Simulation summary

With GGA-PBEsol, we obtain for PbNiK2O4 (space group P2/m) (opposite spins on successive (001) layers) an atomic volume of 13.8 Å³/atom.
Calculations on Pt2VMoSe8 (space group P2/m) with r2SCAN+rVV10 yield an atomic volume of 21.3 Å³/atom.
With GGA-PBEsol, we obtain for PbCa3Se4 (space group I4/mmm) an atomic volume of 26.3 Å³/atom.
Calculations on SnGd3O (space group Pm-3m) with MACE-MPA-0 (machine-learned potential) yield an atomic volume of 23.0 Å³/atom.
Calculations on AuLa3O6 (space group P2/m) with SevenNet-0+D3(BJ) (machine-learned potential) yield an atomic volume of 15.4 Å³/atom.
Measurements on unstrained SrAl2O4 (P21) find a volume of 13.71 Å³/atom (diffraction). With r²SCAN, we obtain for monoclinic strontium aluminate (-1% biaxial strain parallel to (010)) an atomic volume of 13.6 Å³/atom.
With HSE, we obtain for Ca3PbS4 (space group Cmmm) an atomic volume of 24.2 Å³/atom.
Calculations on Cu3IrAl8 (space group Pm-3m) with GGA-PBEsol yield an atomic volume of 16.0 Å³/atom.
Calculations on PbY3C (space group Pm-3m) (-0.8% biaxial strain parallel to (110)) with PET-MAD-S 1.6 (machine-learned potential) yield an atomic volume of 23.4 Å³/atom.
Calculations on AlLuB2O6 (space group R-3) with r²SCAN yield an atomic volume of 9.5 Å³/atom.
Calculations on PbGe3C (space group Imm2) with GGA-PBEsol yield an atomic volume of 19.3 Å³/atom.
With r²SCAN, we obtain for Ta2PbKO6 (space group Fm-3m) (-2% [110] uniaxial strain) an atomic volume of 13.0 Å³/atom.